[r2SCAN] aluminium trifluoride (AlF₃) [Pm-3m, cubic]: mass density = 3.00 g/cc, formation energy with respect to competing phases = 10 meV per atom, cohesive energy = 5.42 eV atom⁻¹; vs observed: AlF3 (R-3c): density 3.197 g/cm³ (293 K), cohesive energy 2067.5 kJ/mol, or 5.3571 eV per atom (298.15 K, enthalpy of atomisation at 298 K)
[r²SCANh] Sr₂₃AgW₇TcO₄₈ [P-1, triclinic]: E_form = -2.8 eV atom⁻¹
[r2SCAN] La₄AgCu₃O₄Se₄ [P-42m, tetragonal]: volume per atom = 19 Å³/atom
[r2SCAN] HfSnO₃ [R-3, rhombohedral]: volume per atom = 18 Å³/atom
[r²SCAN+rVV10] MgIn₂SnN₄ [Pmn2₁, orthorhombic], (010) surface plane (remark: on (010), O next to In, H to N): energy of H₂O fragments coadsorbed on neighboring sites, in the trial's functional = -2.39 eV
[r2SCAN] Ru₃Pt [R-3m, rhombohedral], (0001) surface plane: r2SCAN E_ads(H₂O, molecular) = -0.24 eV
[r2SCAN] PtGeO₄ [Cmmm, orthorhombic], (100) surface plane: work function φ = 6.7 eV
[r2SCAN] Sr2Hf6N9 [P-31m]: E_form = -1.8 eV atom⁻¹
[r2SCAN] CsTi₃O₆ [C2/m, monoclinic]: B_0 = 76 GPa
[PBEsol] AlNbTe₂ [P-3m1, trigonal]: E_form = -0.1 eV atom⁻¹
[r2SCAN] NiIrP₆ [C2/m, monoclinic], (100) surface plane: work function φ = 5.7 eV
[HSE06] BaW₆O₁₂ [I4/m, tetragonal]: theoretical band-gap energy = 1.3 eV
[r2SCAN] AcSnGe [Imma, orthorhombic]: mass density = 7.81 g/cc, formation energy with respect to competing phases = 35 meV per atom, cohesive energy = 4.20 eV atom⁻¹, total DOS at the Fermi energy = 0.37 per eV per atom
[HSE06] TaOI2 [Pmmn]: net magnetic moment μ = 0.0 μB per atom
[r²SCAN+rVV10] 2H-MoTe2 [P63/mmc]: exfoliation energy = 22.5 meV Å⁻²
[r²SCAN+rVV10] MgHgTe₂ [R-3m, rhombohedral], (01-12) surface plane: surface energy γ = 0.2 J m⁻²
[r2SCAN] OsTe15O48 [R-3] (remark: the magnetic order is undecided): max. atomic moment = 0.79 μ_B, magnetization = 0.03 T, FM stabilisation energy against the most favourable competing order = -1 meV per magnetic atom
[r2SCAN] spinel manganese thiochromite: max. atomic moment = 4.14 μ_B, magnetization = 0.54 T, FM stabilisation energy against the most favourable competing order = -5 meV per magnetic atom; vs observed: ordered moment 4.7 μB (for Mn, at 4.2 K, by neutron diffraction), saturation moment per atom 0.181 μB (spinel, 4.2 K, at 10 kOe)
[r2SCAN] NaZr₂₇Bi₁₈N₁₈ [P3m1, trigonal]: volume per atom = 20 Å³/atom
[r2SCAN] diiron carbide (Fe₂C) [Pnnm, orthorhombic] (remark: the magnetic order is undecided): net magnetic moment μ = 1.3 μB per atom; vs observed: Fe2C (χ, C2/c): saturation moment per atom 1.17 μB
[HSE06] KMgH₂(BH₄) [Cmcm, orthorhombic]: theoretical band-gap energy = 4.7 eV
[r2SCAN] Cu2BeSiS4 [I-42m], (001) surface: surface energy γ = 0.7 J m⁻²
[r2SCAN] Ca3GaAs3 [Pnma]: E_form = -1.2 eV atom⁻¹
[r2SCAN] YSc₃S₆ [Ia-3, cubic]: B_0 = 75 GPa
[r²SCAN+D4] BiHgO₂Cl [C2/m, monoclinic], (110) surface plane: surface energy γ = 0.4 J m⁻²
[r2SCAN] Mg₅In₂Ga₄O₈(PO₄)₄ [C2/m, monoclinic]: shear modulus = 71 GPa, modulus of elasticity = 181 GPa
[r2SCAN] Os₂Ga₅Si [Cmm2, orthorhombic]: B_0 = 137 GPa
[HSE06 with spin-orbit coupling] Ba₆Si₂O [P2₁/c, monoclinic]: theoretical band-gap energy = 0.3 eV
[r²SCAN+rVV10] InGa₃Se₅ [P3m1, trigonal], (0001) surface plane: surface energy γ = 0.1 J m⁻²
[r²SCAN+rVV10] Os3AsP5 [Pmn21], (210) surface: surface energy γ = 2.2 J m⁻²
[r2SCAN] PrPaO₄ [Pbcm, orthorhombic] (remark: 4f moments left out): net magnetic moment μ = 0.0 μB per atom
[r²SCAN+rVV10] MgSn₂F₁₀·2H₂O [P-1, triclinic]: exfoliation energy = 21.8 meV Å⁻²